Simulation summary

BLYP gives CdCN₂ in R-3m (uniaxially strained by -0.75% along [11-20]) a calculated smallest direct gap of 2.273 eV.

LDA gives SrBa₂O₃ in Immm a calculated smallest direct gap of 2.039 eV.

PBEsol gives CSe₂ in C222₁ a calculated smallest direct gap of 0.806 eV.

vdW-DF predicts that KNaNb2O6 in Pm (-2.25% biaxial strain in the (001) plane, other dimensions held) has a calculated smallest direct gap of 2.689 eV.

LC-ωPBE+SOC predicts that SnMg₃S₂Te₂ in P3m1 (6 GPa) has a calculated smallest direct gap of 5.542 eV.

DD-RSH-CAM predicts that Al₂BaSe₄ in Cccm (keeping the BaAl₂S₄ lattice) has a calculated smallest direct gap of 4.358 eV.

HSE12s gives YFrTe₂ in P6₃/mmc a calculated smallest direct gap of 2.483 eV.

PBEsol predicts that GaRbSbH in P3m1 has a calculated smallest direct gap of 0.716 eV.

HSE06 gives HfSi₃C₄ in P-4m2 (keeping the TiSi₃C₄ lattice) a calculated smallest direct gap of 1.680 eV.

HSE06+D3 predicts that SbSeCl in C2/m has a calculated smallest direct gap of 2.047 eV.

MVS gives AlHgAsSe in R3m a calculated smallest direct gap of 1.687 eV.

HSE06 gives ordered Ga₀.₂₅Al₀.₇₅N in P3m1 (10 GPa) a calculated smallest direct gap of 5.095 eV. Measurements on Ga0.25Al0.75N (alloy, wurtzite, P63mc) find a band gap of 5.25 eV (film, 300 K, deep-UV photoluminescence).

AM05 predicts that CdCaRb₂F₆ in Fm-3m has a calculated smallest direct gap of 5.550 eV.

PBE0 gives ZnCdSeTe in R3m a calculated smallest direct gap of 1.471 eV.

LDA gives CuRb₂Cs₃Sb₂ in R-3m a calculated smallest direct gap of 1.004 eV.

mTASK predicts that ordered BaS₀.₈Se₀.₂ in C2/m has a calculated smallest direct gap of 4.287 eV.